- CoFe in #221: DFT (LDA) mean atomic volume 10.6 A^3/atom [experiment: volume 11.66 Å³/atom (diffraction)]
- InLiO in #111: AM05 D(E) averaged from about 0.4 eV below to about 0.4 eV above EF 0.304 states/eV per atom
- Li2GeS3 in Cc, +1.12% shear strain between [001] and [010]: DFT (LDA) calculated minimum direct energy gap 2.168 eV
- CsKMoF6 in #216, +0.8% uniaxial strain along [111]: DFT (LDA) D(E) averaged from about 0.2 eV below to about 0.2 eV above EF 0.814 states/eV per atom, spin polarization around the Fermi energy 100 %, max. atomic spin moment ms 1.601 μB, strain energy -0.002 meV per atom, uniaxial normal stress (compression negative) 0.151 GPa
- ordered Hf0.5Zr0.5N in #187: PW91 formation energy -1.76 eV atom⁻¹
- In2GaAsSb2 in #156, +1% uniaxial strain along [1-100]: PET-OMat-S (machine-learned potential) lowest zone-center optical phonon frequency (negative if imaginary) 32.09 1/cm
- Ba2TiSnO6 in #25: DFT-PBE longest Ti bond length in the first coordination shell 2.057 Å
- NbSiCSn in #156: DFT-PBE formation energy 0.67 eV atom⁻¹
- NaTl2Bi in Fm-3m: DFT-HSE06 calculated bandgap energy 0.00 eV
- ordered Sn0.125Si0.375Ge0.5 in #156, +1% biaxial strain in the (11-20) plane: DFT-PBEsol calculated bandgap energy 0.00 eV
- ordered W0.5Mo0.5SSe in #187, -3.6% biaxial strain in the (0001) plane: DFT-PBE calculated minimum direct energy gap 1.441 eV [experiment: W0.5Mo0.5SSe (alloy, P63/mmc): optical gap 1.74 eV (nanostructure, UV-Vis absorbance)]
- GaAl2P3 in #36, Cmc21 order with 33% unlike pairs: GFN1-xTB (tight binding) mean atomic volume 21.8 A^3/atom
- ordered ZnS0.5Te0.5 in #160: MACE-MPA-0 (machine-learned potential) Voigt–Reuss–Hill shear modulus 21.08 GPa, E_Hill 55.27 GPa, single-crystal elastic constant C11 82.03 GPa, single-crystal elastic constant C12 33.11 GPa, single-crystal elastic constant C13 26.79 GPa, single-crystal elastic constant C33 101.9 GPa
- Ba2TiVS6 in P-3m1: DFT-PBEsol magnetic moment 0.02 μB per atom
- MoReS2Se2 in #187: DFT-r2SCAN D(E) averaged from about 0.2 eV below to about 0.2 eV above EF 0.381 states/eV per atom
- K2Na2H4SeS3 in #8: DFT-r2SCAN mean atomic volume 21.1 A^3/atom